Computed values

HSE06 hybrid DFT run on triclinic Cu₂ZnSiSSe₃ in P1, No. 1, neutral copper antisite on the selenium site (site 2 of 2), 40-atom simulation cell, with respect to the elemental phases (remark: doubtful: it includes the strain energy of another functional's geometry) finished: defect formation energy = 3.52 eV
PET-OMat-S (machine-learned potential) run on rhombohedral BaMg₂Ag₄Zn in R-3m, No. 166, gold incorporated on the silver sublattice (13-fold site), substitution level 1/16 finished: substitutional energy = -0.64 eV
SevenNet-l3i5 (machine-learned potential) run on monoclinic KTcO₃ in P2₁/m, No. 11, (001) facet, 6.5 Å slab finished: surface energy = 0.13 J/m²
DFT-LDA run on In₃Se₄, lead incorporated on the indium sublattice (6-fold site) in a sheet, substitution level 1/12 finished: work function = 5.24 eV
HSE06 hybrid DFT run on monoclinic Ca₃Ga₄Al₂ in C2/m, No. 12, (010) facet, 8.8 Å slab finished: work function = 3.84 eV
HSE06 hybrid DFT run on orthorhombic NbNiB₂ in Pnma, No. 62, (001) facet, 12.2 Å slab finished: work function = 4.64 eV
HSE06 hybrid DFT run on tetragonal Al₄PAs₂Sb in I-42m, No. 121, (100) facet, 14.4 Å slab finished: E_vac − E_VBM = 5.30 eV
HSE12s run on Mg4La5Al in P4/mmm finished: near-Fermi-level density of states (DOS, window half-width ≈ 0.2 eV) = 0.886 states/eV per atom
MACE-MPA-0 (machine-learned potential) run on tetragonal TaNb₂ in I4/mmm, No. 139 finished: volume per atom = 18.3 Å3/atom
PBEsol+DMFT run on Sc3Ni7B2 in C2/m, neutral Ni vacancy (12-fold site), 36-atom cell finished: maximum dynamically screened moment of a d shell in the paramagnetic state = 0.090 μB, largest instantaneous d-electron local moment = 1.040 μB
r2SCAN meta-GGA run on rock-salt scandium(III) nitride, lanthanum incorporated on the scandium sublattice, substitution level 1/16 finished: lattice constant a = 4.561 Å, average nearest-neighbor distance at the 6-coordinate dopant site = 2.413 Å, lattice volume change on a per-atom basis = 4.258 %
MACE-MPA-0 (machine-learned potential) run on monoclinic Ni₅Co₆ in C2/m, No. 12 finished: volume per atom = 10.9 Å3/atom
SevenNet-0 (machine-learned potential) run on hexagonal Sc₃RhAl₃Sn₂ in P-62m, No. 189, (10-10) facet, 18.0 Å slab finished: surface energy = 0.98 J/m²
DFT (PBEsol) run on Y₂PtSi, (001)-oriented slab, thickness ≈ 7 Å, indices referred to the ordered cell, Sc substituted for the outermost Y finished: near-Fermi-level density of states (DOS, window half-width ≈ 0.2 eV) = 0.519 states/eV per atom
PET-OMat-S (machine-learned potential) run on hexagonal Hf₆Si₂P in P-62m, No. 189, (10-10) facet, 18.6 Å slab finished: surface energy = 1.98 J/m²
PBEsol+D3(BJ) run on orthorhombic MgSnZn₂O₄ in Pmm2, No. 25, neutral missing oxygen atom (next to 1 Mg, 1 Sn and 2 Zn), 32-atom supercell finished: calculated widest band gap in the vicinity of the Fermi level = 1.089 eV, calculated energy separation between the highest filled and lowest empty states = 1.089 eV
r2SCAN+D3(BJ)-ATM+SOC run on hexagonal Ti₄GaAlN₂ in P-6m2, No. 187, (11-20) facet, 7.4 Å slab (remark: doubtful: it includes the strain energy of another functional's geometry) finished: surface energy = 2.57 J/m²
r2SCAN meta-GGA run on monoclinic RbC₃O₃ (dirubidium rhodizonate) in C2/m, No. 12, neutral carbon self-interstitial, 28-atom supercell finished: median optical excitation energy = 1.802 eV
WC run on Hf2TiCrN4 in I-4m2, (100) surface, 8.8 Å film finished: work function = 2.62 eV
HSE06 hybrid DFT run on rhombohedral MgY₂CoO₆ in R-3, No. 148, (11-20) facet, 10.8 Å slab (remark: doubtful: it includes the strain energy of another functional's geometry) finished: surface energy = 1.13 J/m²
r2SCAN meta-GGA run on UOs2 in P63/mmc finished: volume per atom = 17.4 Å3/atom; vs experiment: UOs2 (Fd-3m): volume 17.68 Å³/atom (diffraction)
PBEsol+D3(BJ) run on In₂Si₂Te₅S, free-standing 2D crystal (remark: doubtful: it includes the strain energy of another functional's geometry) finished: mixing energy relative to isostructural InSiTe₃ and InSiS₃ sheets = 10.24 meV per atom
r2SCAN meta-GGA run on tetragonal Cu₂NiAsS₄ in I-42m, No. 121, cobalt incorporated on the copper sublattice, substitution level 1/8 finished: near-Fermi-level density of states (DOS, window half-width ≈ 0.4 eV) = 0.548 states/eV per atom
PET-OMat-S (machine-learned potential) run on monoclinic Y₄CoNi₃Sn₂ in Cm, No. 8 (remark: doubtful: it relaxed to a cell whose proportions differ from the given one's by over 8%) finished: bulk elastic modulus = 83 GPa
DFT (PBEsol) run on chalcopyrite copper gallium ditelluride, tin incorporated on the tellurium sublattice, substitution level 1/16 finished: substitutional energy = 1.27 eV
PET-MAD-S 1.6 (machine-learned potential) run on monoclinic Ca₂CuGe₂ in C2/m, No. 12, tantalum incorporated on the calcium sublattice (11-fold site), substitution level 1/12 finished: substitutional energy = 2.31 eV
vdW-DF-cx run on tetragonal LaIr₂Ga₂ in I4/mmm, No. 139, lead incorporated on the gallium sublattice, substitution level 1/10 (remark: doubtful: it includes the strain energy of another functional's geometry) finished: substitutional energy = 1.92 eV
r2SCAN+D3(BJ) run on CdZnI4 in P-4m2 finished: lattice constant a = 4.257 Å, cell parameter along the c axis = 12.76 Å
PET-OMat-S (machine-learned potential) run on tetragonal ScPdAuAg in I-4m2, No. 119, neutral missing silver atom, 32-atom simulation cell, with respect to the elemental phases finished: defect formation energy = 0.90 eV
PET-OMat-S (machine-learned potential) run on orthorhombic Nb₆Mn₅Ru in Immm, No. 71, (001) facet, 6.5 Å slab finished: surface energy = 2.47 J/m²
AM05 run on trigonal LiLuSTe in P3m1, No. 156, (11-20) facet, 6.1 Å slab finished: E_vac − E_VBM = 4.69 eV
PET-MAD-S 1.6 (machine-learned potential) run on CdAs2 in P21/c, (010) surface, 8.0 Å film finished: surface energy = 0.48 J/m²